Task: estimate the vdW-DF3-opt1 result for SiTe2 (Ibam) (under biaxial strain of -0.75% in the (001) plane).
Answer: volume 32.4 Å³/atom

Task: estimate the r²SCAN result for TaPt (P4/nmm).
Answer: energy of formation -0.68 eV/atom

Task: estimate the HSE06+D3(BJ) result for AsSeBr (R3m) (remark: without LO-TO splitting).
Answer: top optical phonon 280 cm-1

Q: What does HSE06 give for Cu3AlS4 (I-42m) (+2.25% uniaxial deformation along [001])?
A: The volume is 18.2 Å³/atom.

Task: estimate the r²SCAN result for Na2CsNbO4 (I-42m) (under biaxial strain of -3% in the (001) plane).
Answer: static permittivity 6.0

Q: What does EAM (force field) give for Co2PdPtNi8 (C2/m)?
A: The volume is 11.5 Å³/atom.

Task: estimate the HSE06 result for Sc2RuIn (P4/mmm) (external pressure of 3 GPa).
Answer: volume 18.8 Å³/atom
As measured, Sc2RuIn (P4/mmm) at ambient pressure has a volume of 19.23 Å³/atom (293 K, diffraction).

Q: What does PBEsol give for YCo2BGe (I4mm)?
A: The elastic constant C33 is 158.1 GPa, the elastic constant C44 is 123.2 GPa, the Drude plasma energy (mean over directions) is 4.611 eV, the Drude plasma energy (in the basal plane) is 3.618 eV, the Drude plasma energy (along c) is 6.132 eV and the resistivity times mean free path, ρλ (mean over directions) is 11.61 10⁻¹⁶ Ω m².

Task: estimate the PET-OMAD-S (machine-learned potential) result for B4AsP3 (Cm).
Answer: volume 12.1 Å³/atom

Q: What does r²SCAN give for CsAlS2 (C2/c)?
A: The energy of formation is -1.58 eV/atom.

Q: What does HSE06 give for In2Al2N3Sb (Pmm2)?
A: The volume is 18.0 Å³/atom.

Task: estimate the PBEsol result for BSiSbN4 (R3).
Answer: mean electron mass 0.68 m_e